First-principles data

[LDA] monoclinic ScGaY2N4 [Pm]: atomic volume = 14.6 A^3/atom
[r2SCAN] cubic scandium(III) nitride: atomic volume = 11.4 A^3/atom [lab value: volume = 10.94 Å³/atom (diffraction)]
[PBE] tetragonal Al2GaAs3 [I-4m2]: atomic volume = 23.6 A^3/atom
[PBE] L12 PdPt3: atomic volume = 15.5 A^3/atom
[PBE] tetragonal NbW2CrP2 [P4mm]: atomic volume = 14.6 A^3/atom
[SevenNet-0 (machine-learned potential)] tetragonal AgCuIn4 [I422]: atomic volume = 22.0 A^3/atom
[PET-MAD-S 1.6+D3(BJ) (machine-learned potential)] 1T-hafnium(IV) selenide [P-3m1]: atomic volume = 25.1 A^3/atom
[PET-MAD-S 1.6+D3(BJ) (machine-learned potential)] orthorhombic ZrSnS4 [Imma]: atomic volume = 23.4 A^3/atom